Within B3LYP, SnS (P3m1) (-0.75% biaxial strain in the (0001) plane) is found to have a theoretical smallest direct gap of 2.495 eV. Experimentally, unstrained SnS (α, orthorhombic) has a smallest direct gap of 1.3 eV.
AlMo₇ (#123) was studied in EAM (force field) (remark: without LO-TO splitting), where its highest zone-center phonon equals 302 cm-1.
moissanite-6H (SiC) was studied in WC, where its volume equals 10.4 Å³/atom. As measured, it has a volume of 10.36 Å³/atom (6-layer polytype, diffraction).
MgZrPd₂ (#123) was studied in HSE, where its density of states within about 0.2 eV of the Fermi level equals 0.547 states/eV per atom and its mean Fermi velocity equals 4.217 10⁵ m/s.
CdI2-type HfSe₂ (biaxially strained by -1.2% in the (0001) plane) was studied in r2SCAN+D3(BJ), where its volume equals 24.7 Å³/atom.
Ag₂ScInS₄ (#82) (sheared by +2.4% between the [001] and [100] axes) was studied in GGA-PBEsol, where its energy relative to the unstrained cell equals 0.643 meV/atom and its shear stress equals 0.367 GPa.
SrPdF6 (Fm-3m) (+2% biaxial strain in the (001) plane) was studied in HSE, where its volume equals 20.7 Å³/atom.
Within EAM (force field), Ta₂AgAl₅ (#123) (remark: without LO-TO splitting) is found to have a highest zone-center phonon of 284 cm-1.